First-principles data

1. hexagonal Co12Zn2Sb3P4 (#174): DFT-PBE largest local spin magnetic moment μ_spin 0.340 μB
2. Co3NiSi8 (Cmmm), at 4 GPa: PW91 electronic DOS in a window of about ±0.4 eV centered on the Fermi energy 0.272 states/eV per atom
3. body-centered cubic Ti: DFT-PBE electronic DOS in a window of about ±0.2 eV centered on the Fermi energy 2.316 states/eV per atom, average band velocity magnitude at E_F 2.947 10⁵ m/s, energy relative to hcp 110.8 meV per atom
4. trigonal ordered AlP0.5Sb0.5 (#156), under uniaxial strain of -2% in the [11-20] direction: CHGNet 0.3.0 (machine-learned potential) ΔE vs. the undeformed cell 1.247 meV per atom, uniaxial stress (tension positive) -0.769 GPa
5. orthorhombic NiVAlO4 (#74): PBE+U largest local spin magnetic moment μ_spin 1.870 μB
6. hexagonal Mg7Li (#187), -1.5% (0001) biaxial strain: MEAM (force field) atomic volume 22.3 Å3/atom
7. Ta5MoC6 (C2/m): PET-OMat-S (machine-learned potential) atomic volume 11.1 Å3/atom
8. orthorhombic AgTlSe (#62): PET-OMat-S (machine-learned potential) atomic volume 25.3 Å3/atom [experiment: volume 25.11 Å³/atom (diffraction)]
9. MgGeN2 (R3m), -2% biaxial strain in the (0001) plane: DFT-PBE length of lattice vector a 3.170 Å, c-axis length 16.45 Å, ρ 4.349 g/cm3, nearest-neighbor distance averaged over all atoms 1.878 Å, minimum first-shell coordination distance d_min of Mg 1.986 Å, maximum first-shell Mg–neighbour separation r_max 2.162 Å [experiment: unstrained MgGeN2 (Pna21): density 4.41 g/cm³ (X-ray density, X-ray powder diffraction)]
10. rhombohedral ordered Mg0.5Zn0.5O (#166), -4.5% (0001) biaxial strain: DFT-PBEsol (remark: without LO-TO splitting) ω_max(Γ) 579 cm^-1
11. cubic CsMgF3 (#221), +0.8% (001) biaxial strain: DFT-PBEsol theoretical bandgap 6.80 eV
12. tetragonal ordered Zr0.5Ti0.5S2 (#115): SevenNet-l3i5 (machine-learned potential) atomic volume 20.3 Å3/atom